{"formula": "IrSe2", "sg": "#136", "xc": "HSE06", "volume [Å³ per atom]": 20, "lab value": "IrSe2 (Pnma): volume 19.35 Å³/atom (diffraction)"}
{"formula": "Zr2AgZn", "sg": "Pmm2", "xc": "LDA", "volume [Å³ per atom]": 18}
{"formula": "Ba3SrCaO5", "sg": "#8", "xc": "HSEsol+SOC", "volume [Å³ per atom]": 18}
{"formula": "La2Ni3Ge", "sg": "#187", "case": "(0001) biaxial strain, ε = +0.5%", "xc": "PBEsol", "volume [Å³ per atom]": 19}
{"formula": "V2Fe", "sg": "#164", "case": "at 7.5 GPa", "xc": "PBEsol", "volume [Å³ per atom]": 11}
{"formula": "bixbyite In2O3", "sg": "#206", "case": "(111) biaxial strain, ε = -1.5%", "xc": "PBEsol", "volume [Å³ per atom]": 13, "lab value": "unstrained In2O3 (Ia-3): volume 12.94 Å³/atom (diffraction)"}
{"formula": "Ca2PdPtH8", "sg": "#12", "xc": "HSE06", "volume [Å³ per atom]": 11}
{"formula": "NiBi2", "sg": "#12", "case": "at 1 GPa", "xc": "WC", "volume [Å³ per atom]": 23}
{"formula": "Ba2SrF6", "sg": "#71", "xc": "MS0", "volume [Å³ per atom]": 19}
{"formula": "TiNbVW", "sg": "#216", "case": "at 3 GPa", "xc": "OFR2", "volume [Å³ per atom]": 15}
{"formula": "Ta3Cr", "sg": "#123", "case": "(100) biaxial strain, ε = -2%", "xc": "HSE06", "volume [Å³ per atom]": 16}
{"formula": "Hf4PtRh", "sg": "#123", "xc": "SOGGA", "volume [Å³ per atom]": 18}
{"formula": "open-framework Si (Si24)", "xc": "HSE06", "volume [Å³ per atom]": 22, "lab value": "Si (Fd-3m): volume 20.02 Å³/atom (diffraction)"}
{"formula": "Rb2CaCd2Te4", "sg": "#12", "xc": "r2SCAN", "volume [Å³ per atom]": 37}
{"formula": "TaNbCSe2", "sg": "#156", "xc": "LDA", "volume [Å³ per atom]": 16}
{"formula": "PbSe2", "sg": "#140", "case": "+0.75% strain applied along the [100] axis", "xc": "r2SCAN", "volume [Å³ per atom]": 27}
{"formula": "TaNi3", "sg": "Pm-3m", "xc": "HSE12", "volume [Å³ per atom]": 12, "lab value": "TaNi3 (Pmmn): volume 12.22 Å³/atom (diffraction)"}
{"formula": "HfSeH2", "sg": "#31", "case": "-2% strain applied along the [100] axis", "xc": "HSE06", "volume [Å³ per atom]": 12}
{"formula": "HfTaMoRu", "sg": "#99", "xc": "MS0", "volume [Å³ per atom]": 17}
{"formula": "Cd2Zn3S2Se3", "sg": "#44", "case": "-1.5% strain applied along the [010] axis", "xc": "PBEsol", "volume [Å³ per atom]": 23}
{"formula": "LiAuTe2", "sg": "P3m1", "xc": "OFR2", "volume [Å³ per atom]": 28}
{"formula": "RbYF4", "sg": "#123", "xc": "PET-MAD-S 1.6 (machine-learned potential)", "volume [Å³ per atom]": 16}
{"formula": "KTaN2", "sg": "#122", "xc": "LAK", "volume [Å³ per atom]": 19}
{"formula": "Y2CoPtB", "sg": "#123", "case": "(110) biaxial strain, ε = +3%", "xc": "PBEsol", "volume [Å³ per atom]": 18}
{"formula": "FeRu3Ga12", "sg": "#38", "xc": "r2SCAN+rVV10", "volume [Å³ per atom]": 17}
{"formula": "wolframite-type InVO4", "sg": "P2/c", "xc": "HSE06", "volume [Å³ per atom]": 11, "lab value": "InVO4 (Cmcm): volume 13.53 Å³/atom (diffraction)"}
{"formula": "V2Sn", "sg": "#139", "xc": "LDA", "volume [Å³ per atom]": 15}
{"formula": "rock salt SrO", "sg": "#225", "case": "-1.6% strain applied along the [111] axis", "xc": "rev-vdW-DF2", "volume [Å³ per atom]": 17, "lab value": "unstrained SrO (Fm-3m): volume 14.99 Å³/atom (diffraction)"}
{"formula": "LaNiGe2Si", "sg": "#107", "xc": "PBEsol", "volume [Å³ per atom]": 18}
{"formula": "NbRuIrMo", "sg": "#47", "xc": "LDA", "volume [Å³ per atom]": 15}
{"formula": "NiAs-type ScTe", "sg": "P63/mmc", "case": "+3% uniaxial strain along [11-20]", "xc": "HSE06", "volume [Å³ per atom]": 26}
{"formula": "AgSbF6", "sg": "#148", "case": "at 12 GPa", "xc": "PBEsol+D3(BJ)", "volume [Å³ per atom]": 12, "lab value": "AgSbF6 (Ia-3) at ambient pressure: volume 14.70 Å³/atom (diffraction)"}